compound	symmetry	case	method	remark	result	experimental value
iron lead oxide Fe2Pb3O8	C2	-	PBE+U	-	net magnetic moment μ 0.65 μB/atom	-
rhombohedral Ba2BiSbO6	-	+1.6% (10-10) biaxial strain, out-of-plane dimension fixed	SCAN	-	theoretical minimum direct band gap 2.922 eV	-
Ba	Im-3m	-	r²SCAN	-	density of states within about 0.2 eV of the Fermi energy 1.228 states/eV per atom; avg. Fermi velocity v_F 3.963 10⁵ m/s; Hill shear modulus 6.01 GPa; Young's modulus (Voigt–Reuss–Hill average) 14.60 GPa; elastic stiffness coefficient c11 12.77 GPa; elastic stiffness coefficient c12 6.41 GPa	shear modulus 5 GPa, Young's modulus 12.8 GPa (bcc, 300 K, annealed), C11 12.6 GPa (single crystal), C12 8 GPa (single crystal)
CaFe2O4	Cmcm	-	GGA-PBE	-	density of states within about 0.4 eV of the Fermi energy 0.542 states/eV per atom; spin polarization ratio near the Fermi energy -22.00 %; largest local magnetic moment (spin contribution) 3.612 μB	CaFe2O4 (Pnma): ordered moment 4 μB (for Fe, 4.2 K)
Si3C5	P-43m	-	GFN1-xTB (tight binding)	-	bulk modulus B_0 252 GPa	-
ScNbP2Cl2	Pm	-	vdW-DF-C09	-	cell volume per atom 18.3 Å3/atom	-
AgInSn2	P-6m2	-3% uniaxial strain along [11-20]	TPSS	doubtful	density of states within about 0.2 eV of the Fermi energy 0.454 states/eV per atom; strain energy per atom 0.770 meV/atom	-
LaAg	Pm-3m	-	r²SCAN	-	cell volume per atom 27.8 Å3/atom	volume 26.58 Å³/atom (diffraction)
Cu	Fm-3m	-	revPBE	-	cell volume per atom 12.4 Å3/atom	volume 11.81 Å³/atom (diffraction)
stishovite (SiO2)	P42/mnm	-	PBE0@PBE	-	theoretical band gap 7.91 eV	optical gap 8.75 eV (single crystal, 290 K, optical absorption threshold)
rock-salt HfN	Fm-3m	-	GGA-PBEsol	without LO-TO splitting	top zone-centre optical mode 503 cm⁻¹	-
B2NP	P-6m2	-	PBE+D3(BJ)	without LO-TO splitting	top zone-centre optical mode 1350 cm⁻¹	-